First-principles data

AlAs5Ga3In2P in R3, No. 146 by DFT-r2SCAN -> mean electron mass 0.07 electron masses
Mo2V(001) in P21/m, No. 11, 14.9 Å thick by DFT-HSE06 -> computed band gap 0.00 eV
Cu5In4Ni3(10-10) in P-3m1, No. 164, 7.4 Å thick by DFT-PBEsol -> work function 4.45 eV
CoNbRu5Ta3 in Cm, No. 8 by DFT-r2SCAN -> energy of formation -0.30 eV per atom
Co2PtW in I-4m2, No. 119 by PBEsol+DMFT -> largest lasting moment of a d shell in the paramagnet 0.551 μB, largest instantaneous moment of a d shell 1.524 μB
Ba2PdZn3Ga4 in P-4m2, neutral Ga vacancy (site 1 of 3), 30-atom cell by DFT-r2SCAN -> density of states within about 0.4 eV of the Fermi level 0.452 states/eV per atom
AlCuTi(11-20) in P-6m2, No. 187, 10.5 Å thick by HSEsol -> computed band gap 0.00 eV
TaNbP2 in Pc by DFT-r2SCAN -> lattice constant a 4.712 Å, lattice constant b 9.424 Å, lattice constant c 6.176 Å
2H-vanadium diselenide, 2D slab, 2-layer slab by HSE06+D3(BJ) -> net moment 0.33 μB per atom
hexagonal cadmium telluride, Ga-on-Cd substitution (Ga_{Cd}), 1 out of 18 by HISS (remark: doubtful: the moment doesn't fit the electron count, so bands are partly filled on this k-mesh) -> computed widest gap near the Fermi level 1.256 eV, computed gap between filled and empty levels 0.000 eV, net spin moment of the cell 0.750 μB, largest spin moment on one atom 0.196 μB [experimental value: CdTe (P63mc): band gap 1.47 eV (film, UV-Vis absorption)]
Al2As2Ga3N3 in C2, No. 5 by DFT-HSE06 -> computed band gap 2.03 eV
Al2GaP3 in P31m, No. 157 by DFT-HSE06 -> computed band gap 2.38 eV
CuAgNb2O6 in P21 by SG4 -> mean electron mass 0.77 electron masses
GaNiSc2 in P4/mmm, No. 123 by BEEF-vdW -> density of states within about 0.4 eV of the Fermi level 0.671 states/eV per atom
PdCuZnAl, (110) film, about 11 Å thick, with Sn for the outermost Al by DFT-r2SCAN -> work function 4.52 eV
Al2C2Ta3Zr(11-20) in P3m1, No. 156, 7.8 Å thick by vdW-DF3-opt2 -> density of states within about 0.2 eV of the Fermi level 0.602 states/eV per atom
Co2MoRh(11-20) in P3m1, No. 156, 6.6 Å thick by DFT (LDA) -> net moment 0.81 μB per atom
HfS4Sn in Pmc21, No. 26, 2D slab, 3-layer slab by vdW-DF-cx -> ionization potential 6.46 eV
Fe6P4Zr in P-6m2, No. 187, neutral Fe vacancy defect (Vac_{Fe}) (12-fold site), simulation box of 33 atoms by DFT-HSE06 -> density of states within about 0.4 eV of the Fermi level 0.273 states/eV per atom
MoPRh(010) in Pnma, No. 62, 3.9 Å thick by DFT-r2SCAN -> computed band gap 0.00 eV
vanadium nitride in I41md, No. 109, Pb-on-vanadium substitution (Pb_{V}), 1 out of 18 by DFT-PBEsol (remark: doubtful: the moment doesn't fit the electron count, so bands are partly filled on this k-mesh) -> net spin moment of the cell 0.625 μB, largest spin moment on one atom 0.163 μB
cadmium oxide in I4/m, No. 87, neutral Cd vacancy defect (Vac_{Cd}), simulation box of 24 atoms by LAK -> net spin moment of the cell 2 μB, largest spin moment on one atom 0.696 μB
Ge6Ta2W in C222, No. 21, Ga-on-Ge substitution (Ga_{Ge}) (next to 5 Ge, 2 Ta and 3 W), 1 out of 24 by PET-OMAD-S (machine-learned potential) -> substitution energy -0.22 eV
FeTi2(001) in I4/mmm, No. 139, 9.4 Å thick by DFT-PBEsol -> density of states within about 0.2 eV of the Fermi level 1.163 states/eV per atom, spin polarisation near the Fermi level -11.94 %, largest spin moment on one atom 0.414 μB
HfFeGe in P4/nmm, (001) surface, 12.4 Å film by DFT-HSE06 -> density of states within about 0.2 eV of the Fermi level 0.346 states/eV per atom
NbS3TeW in Pm, No. 6 by HSE06+D3(BJ) -> density of states within about 0.4 eV of the Fermi level 0.297 states/eV per atom
NiB4 in R-3m, (11-20) surface, 8.7 Å film by DFT-HSE06 -> density of states within about 0.2 eV of the Fermi level 0.138 states/eV per atom
Au2SnY2 in P42/mnm, No. 136, neutral Au interstitial (Au_{i}), 40-atom cell, chemical potentials of the pure elements by DFT-r2SCAN -> defect formation energy 0.22 eV
Nb2Ru5Ti3 in P4/mmm, No. 123 by PET-OMat-S (machine-learned potential) -> volume 15.2 Å³ per atom
Cl6In2RbSc in R3, No. 146, neutral Sc-on-In antisite (Sc_{In}) (site 2 of 2), 40-atom cell, chemical potentials of the pure elements by DFT-PBEsol -> defect formation energy -1.12 eV
MgHf2C in R-3m, (11-20) surface, 6.5 Å film by DFT-HSE06 -> computed band gap 0.00 eV
Nb2PtTe6 in C2/m, No. 12, 2D slab, 2-layer slab by r2SCAN+rVV10 -> mean distance to the nearest neighbour 2.714 Å, height between the outermost atoms 11.03 Å, mean spacing of the layers 6.809 Å